DFT results

| crystal | space group | case | experimental value | theory | remark | result |
|---|---|---|---|---|---|---|
| hexagonal WC | P-6m2 | -2% biaxial strain in the (0001) plane | - | PET-OMat-S (machine-learned potential) | - | softest optical mode frequency at q = 0 (negative if unstable) 593.5 1/cm |
| RuAl | P-6m2, hexagonal | - | - | PET-OMat-S (machine-learned potential) | - | softest optical mode frequency at q = 0 (negative if unstable) 221.6 1/cm |
| tetragonal WSi2 | I4/mmm | +2% uniaxial strain along [001], other dimensions held | - | PET-OMat-S (machine-learned potential) | - | softest optical mode frequency at q = 0 (negative if unstable) 249.6 1/cm |
| HfZrSe4 | C2/m | +4.5% shear strain between [010] and [001] | - | PBE+D3(BJ) | - | softest optical mode frequency at q = 0 (negative if unstable) 40.00 1/cm |
| Al<sub>5</sub>InSb<sub>6</sub> | P31m, trigonal | - | - | LDA | - | softest optical mode frequency at q = 0 (negative if unstable) 40.86 1/cm |
| w-BN | P63mc | -1% uniaxial strain along [0001] | unstrained BN (phase not stated): electronic permittivity = 4.5 (optical dielectric constant) | PBEsol | - | softest optical mode frequency at q = 0 (negative if unstable) 468.5 1/cm; average high-frequency dielectric constant 4.631 |
| zinc-blende AlP | F-43m | +3% uniaxial strain along [001] | unstrained AlP (F-43m): electronic permittivity = 7.56; unstrained AlP (zincblende, F-43m): refractive index = 3 (300 K) | PBE | - | softest optical mode frequency at q = 0 (negative if unstable) 418.6 1/cm; average high-frequency dielectric constant 8.190; long-wavelength refractive index n<sub>∞</sub> averaged over polarisation directions 2.862; signed birefringence (n<sub>ε</sub> − n<sub>ω</sub>) 0.038 |
| ordered Sn<sub>0.125</sub>Si<sub>0.875</sub> | P-43m, cubic | +1.5% uniaxial deformation along [110] | - | LDA | - | softest optical mode frequency at q = 0 (negative if unstable) 98.34 1/cm |
| LiYInP2 | Pmmm | - | - | PET-OMAD-S (machine-learned potential) | - | softest optical mode frequency at q = 0 (negative if unstable) -35.39 1/cm |
| NaCuTaNbO<sub>6</sub> | R3, rhombohedral | - | - | LDA | - | softest optical mode frequency at q = 0 (negative if unstable) 80.47 1/cm |
| willemite-II Si3N4 | I-43d | +1% biaxial strain in the (001) plane | unstrained Si3N4 (P63/m): electronic permittivity = 4; unstrained Si3N4 (amorphous): refractive index = 2 (transparent range) | PBEsol | - | softest optical mode frequency at q = 0 (negative if unstable) 269.8 1/cm; average high-frequency dielectric constant 4.754; long-wavelength refractive index n<sub>∞</sub> averaged over polarisation directions 2.180; signed birefringence (n<sub>ε</sub> − n<sub>ω</sub>) -0.008 |
| CdSnO<sub>2</sub> | P4mm, tetragonal | - | - | CHGNet 0.3.0+D3(BJ) (machine-learned potential) | - | softest optical mode frequency at q = 0 (negative if unstable) 85.83 1/cm |
| cassiterite (SnO<sub>2</sub>) | - | - | - | PBE | - | softest optical mode frequency at q = 0 (negative if unstable) 111.9 1/cm |
| Ga<sub>3</sub>Al<sub>3</sub>As<sub>5</sub>Sb | P3m1, trigonal | under biaxial strain of +2% in the (0001) plane | - | GFN1-xTB (tight binding) | - | softest optical mode frequency at q = 0 (negative if unstable) 26.32 1/cm |
| GaAlN2 | R3m | +3% biaxial strain in the (0001) plane | - | PW91 | - | softest optical mode frequency at q = 0 (negative if unstable) 180.0 1/cm |
| Mn4P | Pm-3m | - | - | PET-OMat-S (machine-learned potential) | not the ground state | softest optical mode frequency at q = 0 (negative if unstable) -129.4 1/cm |